vdW-DF-cx gives OsGe2 (C2/m, #12) an atomic volume of 16 Å³/atom.
In the lab, CoSb3 (Im-3) shows a = 9.034 Å (skutterudite, powder X-ray diffraction reference card). HSE06 hybrid DFT gives CoSb3 (Im-3) a cell parameter a of 9.006 Å.